compound, symmetry, system, theory, volume per atom [Å3/atom], measured
Th2GeTe, R-3m, -, r2SCAN+rVV10, 29.9, -
manganese(VI) oxide, #167, -, r2SCAN, 9.5, -
CaGa₂GeN₄, #7, spin polarization neglected, r2SCAN, 12.6, -
Tm₄OsTe, #62, -, r2SCAN, 25.3, -
BiInO3, Pna21, -, r2SCAN, 14.2, volume 13.99 Å³/atom (diffraction)
MgFeC₂, #194, -, r2SCAN, 10.3, -
Au₇Sn₂C, #12, -, r2SCAN, 19.6, -
RuIrSn₆, #98, -, r2SCAN, 21.9, -
ZnHf2O5, P63/mmc, -, r2SCAN, 13.4, -
Ca₂Nd₂Sb₂O, #139, -, r2SCAN, 27.6, -
MgTiWO₆, #143, -, r2SCAN, 10.5, -
Ba₂NiThO₆, #225, -, r2SCAN, 14.4, -
MoB₂O₆, #1, -, r2SCAN, 12.8, -
RaAu₂S₂, #141, -, r2SCAN, 28.7, -
RbBa₃SrFe₄TaO₁₃, #186, -, r2SCAN, 15.2, -
Bi₂SnS₅, #11, -, r2SCAN+rVV10, 26.9, -
Pb₃TiO₄, #6, -, r2SCAN+U+rVV10, 17.0, -
Ba2CuCoN2, Pbcm, -, r2SCAN, 20.2, -
LiLaTc₂O₆, #146, -, HSE06, 11.6, -
Co₂Zr₂TaN₅, #12, -, r2SCAN, 11.1, -
Au₅SbS₄, #1, -, r2SCAN+rVV10, 22.6, -
KLiTl₃Lu₃Cd₃ZnMn₂S₁₃, #156, -, r2SCAN, 23.8, -
Ba₄CuO₄, #166, -, r2SCAN, 23.1, -
Ti₂RuO₇, #14, -, r2SCAN+rVV10, 10.7, -
Mn₃Co, #123, -, r2SCAN, 12.9, -
Mn₃Co₂Ge₅, #65, -, r2SCAN, 14.7, -
B5C2, P21/c, -, r2SCAN, 6.8, -
YAl₃Se₆, #14, -, r2SCAN+rVV10, 24.8, -
GaTa₃N₆, #129, -, r2SCAN, 15.5, -
MgSnO, Pmma, -, r2SCAN+rVV10, 15.3, -
RbCeHgO₃, #59, -, r2SCAN, 19.2, -
W₅AuBi, #160, -, r2SCAN, 17.4, -